Within r2SCAN meta-GGA, K2CO3 [#42] is found to have a net magnetic moment μ of 0.0 μ_B/atom.
Li5TlSn [#160] was studied in r2SCAN meta-GGA, where its ΔEf equals -0.4 eV/atom.
Within r2SCAN meta-GGA, BaAgSi [Immm] is found to have a net magnetic moment μ of 0.0 μ_B/atom.
Within r2SCAN meta-GGA, ThPb [#123] is found to have a volume per atom of 30 Å^3/atom. Experiment gives ThPb (I41/amd) a volume of 29.15 Å³/atom (diffraction).